DFT results

| Compound | Space group | System | Theory | Remark | net magnetic moment μ [Bohr magnetons per atom] | experimental value |
|---|---|---|---|---|---|---|
| CsRb₂MnO₄ | I4̄2m, No. 121 | at 0.5 GPa | r²SCAN | - | 0.25 | - |
| LaNiAs | P63/mmc | on the lattice of LaNiSb | HSE06 | - | 0.00 | - |
| EuPd₅ | P6/mmm, No. 191 | on the lattice of EuNi5 | PBEsol | - | 1.09 | - |
| rhombohedral SmOF | - | - | PBEsol | - | 1.67 | - |
| NaLi₂MoO₄ | I4̄2m, No. 121 | - | LDA | - | 0.12 | - |
| IrCo₅ | P6̄2m, No. 189 | - | LDA | - | 1.31 | - |
| BaMoWO₆ | P312, No. 149 | - | r²SCAN | - | 0.22 | - |
| DyRu₂BP | Cmcm, No. 63 | - | PBEsol | - | 0.97 | - |
| Fe₄ZnGa₃ | R3̄m, No. 166 | - | PBEsol | - | 0.50 | - |
| FeCo4Ni8 | C2/m | at 2 GPa | HSE12 | - | 1.32 | - |
| UGe₂ | Cmmm, No. 65 | - | PBEsol | - | 0.53 | saturation moment per atom = 0.467 μB |
| BaCoO₂ | Cmme, No. 67 | - | PBEsol | - | 0.00 | - |
| L10 NiFe | P4/mmm | - | OFR2 | - | 1.62 | Fe0.5Ni0.5 (alloy, Fm-3m): saturation moment per atom = 1.65 μB (magnetisation) |
| PrSCl | P4/nmm, No. 129 | +1.2% shear strain between [110] and [001] | HSE06 | - | 0.67 | - |
| MnGe₂ | C2/m, No. 12 | - | HSEsol | - | 0.33 | - |
| Sc₂FeVO₆ | R3, No. 146 | -2.4% biaxial strain in the (0001) plane, other dimensions held | r²SCAN | doubtful: the run may have ended in a false, metastable or unconverged electronic or spin state | 0.63 | - |
| V3Mn4Si | R-3m | +2% uniaxial strain along [1-100] | PBEsol | - | 0.12 | - |
| NaCrSe2 | P-3m1 | at 3 GPa | r²SCAN+SOC | - | 0.75 | NaCrSe2 (R-3m) at ambient pressure: saturation moment per atom = 0.75 μB (single crystal, in a saturating field, 2 K, SQUID magnetometry) |
| CrBiS₂ | R3̄m, No. 166 | - | r²SCAN+rVV10 | - | 0.00 | - |
| CoNi₂Cu₅ | C2/m, No. 12 | - | AM05 | - | 0.29 | - |
| Mo2VCr2N5 | R3m | - | PBEsol | doubtful | 0.39 | - |
| VPtS₃Se | Pm, No. 6 | on the lattice of SnPtS3Se | LDA | - | 0.18 | - |
| FePdS₂ | P6̄m2, No. 187 | - | HSE06 | - | 0.70 | - |
| ScCoC | P42/mmc | spins alternating (001) planes | WC | doubtful | 0.00 | - |